Computed values

1. In2PBi in R3m: PET-MAD-S 1.6 (machine-learned potential) V/N 31.5 A^3/atom
2. ZnCaSbH in R-3m, rhombohedral: DFT-LDA (remark: doubtful: it includes the strain energy of another functional's geometry) formation energy from the elements -0.59 eV per atom
3. Ta3Ti2 in R-3m, rhombohedral: SevenNet-0 (machine-learned potential) single-crystal elastic constant C44 9.54 GPa, ν (Hill average) 0.471, longitudinal wave velocity of the polycrystalline aggregate 3.694 km s⁻¹, speed of sound (shear waves, polycrystal) 0.861 km s⁻¹, θD from elastic constants 112.0 K
4. Cu5Ag in R32, rhombohedral: r2SCAN+SOC formation energy from the elements 0.09 eV per atom
5. Al2Ga2InAs5 in I-4m2, tetragonal: DFT (PBEsol) wavenumber of the lowest-lying optical phonon at the Brillouin zone centre (negative if imaginary) 49.34 1/cm
6. BiNa3S4 in I-42m, tetragonal: HSE06 hybrid DFT calculated band gap 2.40 eV
7. GaInPAs in P3m1, trigonal, +1.6% equibiaxial strain in (10-10): r2SCAN meta-GGA strain-induced change in total energy 5.499 meV per atom, ⟨σ∥⟩ (tension positive) 2.225 GPa
8. Al2Pd in Fm-3m, cubic, +1.2% equibiaxial strain in (001): optPBE-vdW calculated band gap 0.00 eV
9. LaLuN2 in R-3m, rhombohedral: MS0 me* 0.19 m_0
10. AlSc2YN4 in R-3m, rhombohedral, under an applied pressure of 6 GPa: r2SCAN+SOC V/N 11.1 A^3/atom
11. Au4Ge4Bi3Sb in P3m1, trigonal: TPSS (remark: doubtful: it includes the strain energy of another functional's geometry) mixing enthalpy with respect to P3m1 AuGeBi and P3m1 AuGeSb 3.717 meV per atom
12. Zn5MgO6 in P-3m1, trigonal, under an applied pressure of 3 GPa: AM05+U V/N 9.0 A^3/atom
13. HgPbSe2 in R3m, rhombohedral: DFT-LDA wavenumber of the lowest-lying optical phonon at the Brillouin zone centre (negative if imaginary) 17.38 1/cm
14. ScYLa2O8 in Cm, monoclinic: r2SCAN+D3(BJ) direction-averaged hole mass mh (harmonic mean) 1.905 m_0, mixing enthalpy with respect to Cm LaYO4 and Cm LaScO4 3.326 meV per atom
15. InCo2PdSb in P3m1, trigonal: MACE-MPA-0 (machine-learned potential) single-crystal elastic constant C44 51.51 GPa, ν (Hill average) 0.323, longitudinal wave velocity of the polycrystalline aggregate 4.429 km s⁻¹, speed of sound (shear waves, polycrystal) 2.263 km s⁻¹, θD from elastic constants 296.6 K
16. Si2TeS3 in C2: DFT (PBEsol) bulk elastic modulus 24 GPa
17. AlGa4TlP6 in P3m1, trigonal: r2SCAN meta-GGA formation energy from the elements -0.42 eV per atom
18. Hg2Mg2S3Te in Cmmm, orthorhombic: DFT (PBEsol) bulk elastic modulus 72 GPa
19. Zn3BeS4 in R3m, rhombohedral, +1.6% [1-100] uniaxial strain: r2SCAN meta-GGA calculated smallest direct gap 3.102 eV
20. Heusler HfCo2Sn in Fm-3m: r2SCAN meta-GGA formation energy from the elements -0.41 eV per atom
21. GaMn in P213, cubic: DFT (PBEsol) net magnetic moment μ 1.01 μ_B/atom
22. RhYF6 in R-3, rhombohedral: HSE06 hybrid DFT calculated smallest direct gap 4.492 eV
23. trigonal selenium, +1.5% [1-100] uniaxial strain: MACE-MPA-0+D3(BJ) (machine-learned potential) (remark: without LO-TO splitting) highest Γ-point phonon frequency 207 1/cm [expt.: unstrained Se (trigonal, P3121): highest zone-centre phonon = 233 cm⁻¹ (vibrational spectroscopy)]
24. RbC in P-62m, hexagonal, cell parameters taken from CsC: MGGAC calculated band gap 4.17 eV